With HSE, we obtain for MgZnO2 [P-4m2] a computed lowest direct band-gap energy E_dir of 3.442 eV. In experiments on MgZnO2 (alloy, P63mc), the band gap is 4.5 eV (film). Calculations on O4TeZn [No. 13] (at 12 GPa) with LMBJ yield a computed electronic band gap of 2.88 eV. With PET-OMat-S (machine-learned potential), we obtain for Ge4S2SeTe [C2/m] a G_H of 31.37 GPa, a Young's modulus (Voigt–Reuss–Hill average) of 79.89 GPa, a Poisson's ratio from the Hill-averaged bulk and shear moduli of 0.274, an isotropic aggregate V_P of 4.408 km/s, a transverse elastic wave velocity in the polycrystal of 2.461 km/s and a θ_D^el of 289.0 K. With r²SCAN, we obtain for chalcopyrite As2CdGe an atomic volume of 25.3 Å³/atom. With GGA-PBEsol, we obtain for HfNiPtSi2 [No. 119] (remark: without LO-TO splitting) a maximum zone-center phonon frequency (no LO-TO splitting) of 553 cm^-1. With HSE, we obtain for Al3Ga2InSb6 [No. 156] (-2% biaxial strain in the (11-20) plane) a computed electronic band gap of 0.72 eV. Calculations on BrK2O6Y [No. 225] with SCAN+rVV10 yield an atomic volume of 12.9 Å³/atom. Calculations on As2W [No. 12] with HSE (remark: without LO-TO splitting) yield a maximum zone-center phonon frequency (no LO-TO splitting) of 320 cm^-1. Calculations on Cd2MgSe3 [No. 36] (-2% biaxial strain in the (001) plane) with PET-OMAD-S (machine-learned potential) yield a lowest ω_opt(Γ) (< 0 if imaginary) of 31.35 cm^-1. Calculations on LiZn3Zr4 [No. 123] with GGA-PBEsol yield a bulk resistivity at room temperature of 68.7 uOhm cm. Calculations on In3SbTe2 [Immm] with r²SCAN yield an electronic DOS in a window of about ±0.2 eV centered on the Fermi energy of 0.277 states/eV per atom. With PET-OMat-S (machine-learned potential), we obtain for AsIn4P2Sb [No. 156] (remark: without LO-TO splitting) a maximum zone-center phonon frequency (no LO-TO splitting) of 295 cm^-1. With r²SCAN, we obtain for Cd2MgSe2Te [Immm] an electronic DOS in a window of about ±0.2 eV centered on the Fermi energy of 0.063 states/eV per atom. With GGA-PBEsol, we obtain for GeO6TiZn2 [No. 146] a compression modulus of 206 GPa. Calculations on Ag2GeHgS2Te2 [No. 5] (-4.5% uniaxial strain along [010], other dimensions held) with r2SCANh yield a computed lowest direct band-gap energy E_dir of 0.958 eV. Calculations on Au7Cu [No. 225] with r2SCAN+rVV10 yield a computed electronic band gap of 0.00 eV. Calculations on As2Ga6InP5 [No. 160] (-0.75% uniaxial strain along [11-20]) with r²SCAN yield a lowest ω_opt(Γ) (< 0 if imaginary) of 36.12 cm^-1. With GGA-PBEsol, we obtain for Ba3Sr3AsP2Br3 [Cm] (remark: doubtful) an ε_s of 13.8. Calculations on BaS3 [No. 113] (+0.5% biaxial strain in the (001) plane) with vdW-DF-C09 yield an atomic volume of 24.1 Å³/atom. In experiments on unstrained BaS3 (P21212), the volume is 24.16 Å³/atom (diffraction). With LAK, we obtain for AlV3 [No. 123] an electronic DOS in a window of about ±0.2 eV centered on the Fermi energy of 0.674 states/eV per atom and an average band velocity magnitude at E_F of 3.046 10⁵ m/s. Calculations on InMg4Sn [No. 123] with PET-MAD-S 1.6 (machine-learned potential) yield a lowest ω_opt(Γ) (< 0 if imaginary) of 83.77 cm^-1. Calculations on Ca4H6BrCl [C2/m] with BEEF-vdW yield a transverse elastic wave velocity in the polycrystal of 3.048 km/s and a θ_D^el of 406.7 K. Calculations on AuCu4Zr [No. 216] (+1.6% biaxial strain in the (111) plane, other dimensions held) with HSE yield an electronic DOS in a window of about ±0.2 eV centered on the Fermi energy of 0.414 states/eV per atom, a total energy per atom referenced to zero strain of 7.428 meV per atom and a half-trace of the in-plane stress tensor (compression negative) of 5.055 GPa. Calculations on MgZr2Zn [P4mm] with r2SCAN+SOC yield an atomic volume of 20.5 Å³/atom.